Calculated properties

HSE06 run on rock-salt SrS [No. 225] finished: ΔHf = -2.33 eV atom⁻¹; vs expt.: formation enthalpy = -472.4 kJ/mol (298 K)
r2SCAN+D3 run on tetragonal TlS [No. 140] finished: ΔHf = -0.34 eV atom⁻¹; vs expt.: formation enthalpy = -52.72 kJ/mol (298 K)
BLYP run on AlB2-type MnB2 finished: ΔHf = -0.20 eV atom⁻¹; vs expt.: formation enthalpy = -94.2 kJ/mol (298 K)
optB86b-vdW run on CdK3B5O10 [No. 14] finished: ΔHf = -2.35 eV atom⁻¹
rVV10 run on SrO2H2 [No. 62] finished: ΔHf = -1.96 eV atom⁻¹; vs expt.: formation enthalpy = -959.4 kJ/mol (298 K)
r2SCAN+D3 run on Cr2SiO4 [Fddd] (remark: D3 may have made this false) finished: ΔHf = -2.39 eV atom⁻¹
PBE run on Cr2MgO4 [No. 227] finished: ΔHf = -2.22 eV atom⁻¹; vs expt.: formation enthalpy = -426.3 kcal/mol (298 K)
optB88-vdW run on monoclinic NdPO4 finished: ΔHf = -3.20 eV atom⁻¹; vs expt.: formation enthalpy = -1965 kJ/mol (monazite, powder, 298.15 K, high temperature drop solution calorimetry)
B3LYP run on scheelite-type HfGeO4 finished: ΔHf = -2.75 eV atom⁻¹
revTPSS run on α-Bi2O3 finished: ΔHf = -1.24 eV atom⁻¹; vs expt.: formation enthalpy = -577 kJ/mol (298 K)
r2SCAN+D4 run on Na2ZnGe2S6 [Cc] finished: ΔHf = -0.85 eV atom⁻¹
HSE06 run on CsB3O5 [No. 19] finished: ΔHf = -2.52 eV atom⁻¹
optB86b-vdW run on HgCs2Se2 [No. 55] finished: ΔHf = -0.92 eV atom⁻¹
r²SCAN run on RbPSe6 [No. 29] finished: ΔHf = -0.42 eV atom⁻¹
BEEF-vdW run on AlLiSi2O6 [No. 15] finished: ΔHf = -2.79 eV atom⁻¹; vs expt.: formation enthalpy = -3.166 eV/atom (α spodumene, 298 K)
r2SCAN+D4 run on Fe2GeO4 [Fd-3m] finished: ΔHf = -1.61 eV atom⁻¹